Simulation summary

## monoclinic Cs₂Li₂ThSe₄ (space group C2/m, No. 12), point defect Li_Se⁰ (3-fold site), simulation box of 27 atoms
r2SCAN meta-GGA results
calculated highest occupied to lowest unoccupied eigenvalue gap: 0.568 eV

## orthorhombic K₂CuSb (space group Cmcm, No. 63)
SevenNet-l3i5 (machine-learned potential) results
volume: 33.2 Å³/atom

## monoclinic Sn₂PtS₆ (space group C2/m, No. 12)
HSE06+D3 results
calculated E_g (direct): 2.490 eV

## YAlN2 (space group Pna21)
HSE06 hybrid DFT results
calculated E_g (direct): 3.614 eV

## orthorhombic CdTiO₃ (space group Pmc2₁, No. 26), point defect Al_Cd (site 1 of 2), substitution level 1/8
r2SCAN+rVV10 results
calculated largest energy gap near the Fermi level: 2.592 eV
calculated highest occupied to lowest unoccupied eigenvalue gap: 0.000 eV
expt.: undoped CdTiO3 (phase not stated): band gap = 2.8 eV

## reidite (ZrSiO₄), point defect Mg_Zr, substitution level 1/8
r2SCAN meta-GGA results
unit-cell parameter a: 4.733 Å
cell length c: 10.58 Å
average bond length at the dopant site (8 nearest neighbors): 2.245 Å
relative variation of the volume per atom: 0.146 %

## Mn₂Ir, thin film exposing the (010) face, t ≈ 7 Å, outermost Ir atoms replaced with Ru
DFT (PBEsol) results
remark: doubtful
electron work function: 4.49 eV

## orthorhombic Ti₄C₃O (space group Cmmm, No. 65), point defect V_Ti⁰ (next to 4 C and 2 O), simulation box of 32 atoms
vdW-DF3-opt2 results
DOS within ~0.4 eV of E_F: 0.275 states/eV per atom

## monoclinic HgSbTeI (space group Cm, No. 8)
PET-OMat-S (machine-learned potential) results
lowest q = 0 optical phonon frequency ν_opt (minus sign if imaginary): 38.77 cm-1

## trigonal Nb₂W₂S₇Te (space group P3m1, No. 156), point defect Sb_Nb (3-fold site), 16.7% Sb doping
rev-vdW-DF2 results
DOS within ~0.4 eV of E_F: 0.346 states/eV per atom

## BaCrP2O7 (space group P-1)
DFT (PBEsol) results
volume: 13.2 Å³/atom
expt.: volume = 13.11 Å³/atom (diffraction)

## triclinic Pd₂F₅ (space group P1̄, No. 2), point defect V_F⁰ (site 3 of 5), simulation box of 28 atoms
HISS results
remark: doubtful: the result may owe much to the strain of another method's geometry
DOS within ~0.4 eV of E_F: 0.154 states/eV per atom

## K2Sn3Te5 (space group C2/m), (100) surface, 13.6 Å film
r2SCAN+SOC results
remark: doubtful: it includes the strain energy of another functional's geometry
surface energy per unit area: 0.13 J/m^2

## orthorhombic ZrCuGaSe₃(010) surface (space group Cmcm, No. 63), 13.4-Å-thick slab
PET-OMAD-S (machine-learned potential) results
surface energy per unit area: 0.14 J/m^2

## orthorhombic TiTa₅W₆ (space group Immm, No. 71)
MACE-MPA-0 (machine-learned potential) results
ΔH_f: -0.08 eV/atom

## tetragonal LaAgSb₂ (space group P4/nmm, No. 129), point defect V_Sb⁰ (4-fold site), simulation box of 32 atoms
r2SCAN meta-GGA results
mean outward displacement of first-shell atoms from the defect site: -0.215 Å
largest displacement of a host atom: 0.216 Å

## orthorhombic Ge₃Si (space group Pmmn, No. 59), point defect V_Si⁰, simulation box of 32 atoms
r2SCAN meta-GGA results
mean outward displacement of first-shell atoms from the defect site: -0.184 Å
largest displacement of a host atom: 0.230 Å

## rhombohedral Zn₄SSeTe₂ (space group R3m, No. 160), point defect V_Te⁰ (site 2 of 2), simulation box of 32 atoms
HSE06 hybrid DFT results
mean outward displacement of first-shell atoms from the defect site: -0.281 Å
largest displacement of a host atom: 0.532 Å

## cubic Ti₄Cu₂O (space group Fd3̄m, No. 227), point defect Mo_Ti (16-fold site), substitution level 1/16
DFT (PBEsol) results
unit-cell parameter a: 11.29 Å
average bond length at the dopant site (2 nearest neighbors): 2.132 Å
relative variation of the volume per atom: -0.314 %

## tetragonal FeIrO₄ (space group I4₁md, No. 109), point defect Co_Fe, substitution level 1/4
DFT (PBEsol) results
DOS within ~0.4 eV of E_F: 0.527 states/eV per atom
near-E_F spin polarization: -1.97 %
cell spin magnetic moment: 1.208 Bohr magnetons
largest local magnetic moment (spin contribution): 1.080 Bohr magnetons

## monoclinic Ga₃N₂P (space group Cm, No. 8), point defect Si_N (site 3 of 4), substitution level 1/12
r2SCAN meta-GGA results
cell spin magnetic moment: 0.925 Bohr magnetons
largest local magnetic moment (spin contribution): 0.195 Bohr magnetons

## monoclinic Li₂MoOF₅ (space group Cm, No. 8)
HSE06 hybrid DFT results
calculated highest occupied to lowest unoccupied eigenvalue gap: 3.316 eV
largest local magnetic moment (spin contribution): 0.548 Bohr magnetons

## YTlSSe (space group P63mc), (11-20) surface, 8.0 Å film
HISS results
E_vac − E_VBM: 5.16 eV

## orthorhombic Ti₅Ga₂Sn (space group Fmmm, No. 69), point defect In_Sn, substitution level 1/4
DFT-LDA results
DOS within ~0.4 eV of E_F: 1.297 states/eV per atom

## trigonal K₂PbSnAs₂ (space group P3m1, No. 156), point defect As_Sn⁰, simulation box of 24 atoms
DFT-LDA results
remark: doubtful
cell spin magnetic moment: 0.079 Bohr magnetons
largest local magnetic moment (spin contribution): 0.025 Bohr magnetons

## monoclinic Al₂O₃(001) surface (space group P2₁/c, No. 14), 7.5-Å-thick slab
HSE12s results
remark: doubtful: it includes the strain energy of another functional's geometry
surface energy per unit area: 1.27 J/m^2
expt.: Al2O3 (phase not stated): mean surface energy = 0.905 J/m² (face)

## In4HgSeTe2 (space group P2/m), Ga substituting for Hg, 1 in 4
HSE06 hybrid DFT results
energy of substitution: 0.16 eV

## monoclinic Na₂Cu₂CrTe₄(010) surface (space group C2/m, No. 12), 5.9-Å-thick slab
DFT-LDA results
magnetic moment: 0.37 μB per atom

## rhombohedral MgCN₂ (space group R3̄m, No. 166)
SCAN0 results
calculated largest energy gap near the Fermi level: 5.971 eV
calculated highest occupied to lowest unoccupied eigenvalue gap: 5.971 eV

## hexagonal PuCl₃ (space group P6₃/m, No. 176), point defect Heᵢ⁰, simulation box of 24 atoms
r2SCAN meta-GGA results
cell spin magnetic moment: 30 Bohr magnetons
largest local magnetic moment (spin contribution): 5.005 Bohr magnetons

## CdI2-type CaI₂ (space group P3̄m1, No. 164)
evGW0@r2SCAN results
calculated E_g (direct): 6.752 eV

## HfRu3C (space group Pm-3m), P substituting for C, 1 in 8
r2SCAN meta-GGA results
energy of substitution: 1.12 eV